Computed values

Within SevenNet-l3i5 (machine-learned potential), SrOs2O6 (strontium osmium oxide) (P-31m) is found to have a lowest optical phonon at the zone centre (negative if imaginary) of 98.97 cm⁻¹.
Within PBEsol, LaYCu2 (P4/mmm) is found to have a lowest optical phonon at the zone centre (negative if imaginary) of 68.71 cm⁻¹.
Within SOGGA, the Rh-Pd-Cu-Al compound RhPdCuAl (F-43m) (at a pressure of 6 GPa) is found to have a lowest optical phonon at the zone centre (negative if imaginary) of 194.2 cm⁻¹.
Within PBEsol, LaCu2P2 (lanthanum copper phosphide) (P-3m1) is found to have a lowest optical phonon at the zone centre (negative if imaginary) of 87.86 cm⁻¹, a resistivity from phonons at 300 K (in the basal plane) of 21.06 μΩ cm, a resistivity from phonons at 300 K (along c) of 22.16 μΩ cm, an electron-phonon coupling constant λ of 0.350 and an electrons' mean free path at 300 K of 6.990 nm.
Within PET-MAD-S 1.6 (machine-learned potential), Ti3Ru (Immm) (+1% biaxial strain in the (001) plane) is found to have a lowest optical phonon at the zone centre (negative if imaginary) of 172.2 cm⁻¹.
Within r2SCAN, Rb2InBiIBr5 (P1) is found to have a lowest optical phonon at the zone centre (negative if imaginary) of 26.27 cm⁻¹, a mean electronic relative permittivity of 4.572 and a long-wavelength refractive index (mean over directions) of 2.138.
Within r2SCAN, KNaSnF6 (potassium sodium tin fluoride) (P312) is found to have a lowest optical phonon at the zone centre (negative if imaginary) of 62.37 cm⁻¹, a mean electronic relative permittivity of 1.821, a long-wavelength refractive index (mean over directions) of 1.349 and a birefringence (extraordinary less ordinary index) of -0.015.
In experiments on unstrained Si3N4 (P63/m), the thermal conductivity is 69 W/(m K) (in the basal plane, 300 K). In experiments on unstrained Si3N4 (phase not stated), the thermal conductivity is 20 W/(m K) (ceramic, 293 K, 97% dense). In experiments on unstrained Si3N4 (β, P63/m), the thermal conductivity is 180 W/(m K) (single crystal, along c, single grain within a sintered ceramic, thermoreflectance microscopy). Within r2SCAN, gamma-Si3N4 (Fd-3m) (+1.6% uniaxial strain along [001]) is found to have a lowest optical phonon at the zone centre (negative if imaginary) of 309.6 cm⁻¹, a mean lattice thermal conductivity at 300 K of 107.4 W/(m K), a lattice thermal conductivity across the c axis at 300 K of 109.0 W/(m K), a lattice thermal conductivity along the c axis at 300 K of 104.0 W/(m K) and a mean lattice thermal conductivity at 300 K with a single isotope of each element of 110.3 W/(m K).
Within HSE06, YP5 (yttrium pentaphosphide) (P2_1/m) (+1.6% [010] uniaxial strain, lateral dimensions fixed) is found to have a lowest optical phonon at the zone centre (negative if imaginary) of 104.3 cm⁻¹.
Within BEEF-vdW, Cd4S2SeTe (R3m) (uniaxially strained by +1.5% along [1-100]) is found to have a lowest optical phonon at the zone centre (negative if imaginary) of 24.02 cm⁻¹.
Sc4GaAlN6 (Amm2) was studied in PBEsol, where its lowest optical phonon at the zone centre (negative if imaginary) equals 96.65 cm⁻¹.
Within rVV10, Bi2Sb2STe5 (R3m) is found to have a lowest optical phonon at the zone centre (negative if imaginary) of 18.21 cm⁻¹.
the Zr-Ta-Fe compound ZrTaFe2 (P4/mmm) was studied in PBEsol, where its lowest optical phonon at the zone centre (negative if imaginary) equals 96.89 cm⁻¹.
YAg5Sb (P4/mmm) was studied in SevenNet-0 (machine-learned potential) (remark: doubtful: it relaxed to a cell whose proportions differ from the given one's by over 8%), where its lowest optical phonon at the zone centre (negative if imaginary) equals 52.62 cm⁻¹.
Na2HfSO6 (R-3) was studied in HSE06, where its lowest optical phonon at the zone centre (negative if imaginary) equals 52.22 cm⁻¹.
Within vdW-DF2, Sn2NbTe2 (tin niobium telluride) (I4/mmm) is found to have a lowest optical phonon at the zone centre (negative if imaginary) of 38.36 cm⁻¹.
Ga3CuP2Te2 (P-4m2) was studied in PET-OMat-S+D3(BJ) (machine-learned potential), where its lowest optical phonon at the zone centre (negative if imaginary) equals 48.33 cm⁻¹.
Within r2SCAN, Ti3Zn2Ga (P4/mmm) (+0.75% biaxial strain in the (001) plane) is found to have a lowest optical phonon at the zone centre (negative if imaginary) of 107.9 cm⁻¹.
CaMg5P4 (calcium magnesium phosphide) (P-3m1) was studied in HSE06, where its lowest optical phonon at the zone centre (negative if imaginary) equals 88.20 cm⁻¹.
the Zn-In-Al compound ZnInAl (P4/nmm) was studied in r2SCAN, where its lowest optical phonon at the zone centre (negative if imaginary) equals 58.52 cm⁻¹.
K2BaO2 (potassium barium oxide) (P-3m1) was studied in vdW-DF-cx, where its lowest optical phonon at the zone centre (negative if imaginary) equals 72.49 cm⁻¹.
Mg2In2O5 (magnesium indium oxide) (R3m) (uniaxially strained by -1.5% along [0001]) was studied in PBEsol, where its lowest optical phonon at the zone centre (negative if imaginary) equals 63.56 cm⁻¹, its mean electronic relative permittivity equals 4.114, its long-wavelength refractive index (mean over directions) equals 2.028 and its birefringence (extraordinary less ordinary index) equals -0.061.
Within vdW-DF-cx, VCo2Zn (Fm-3m) is found to have a lowest optical phonon at the zone centre (negative if imaginary) of 222.4 cm⁻¹.
RbNaI2O6 (Pm) was studied in HSE12s, where its lowest optical phonon at the zone centre (negative if imaginary) equals -45.05 cm⁻¹.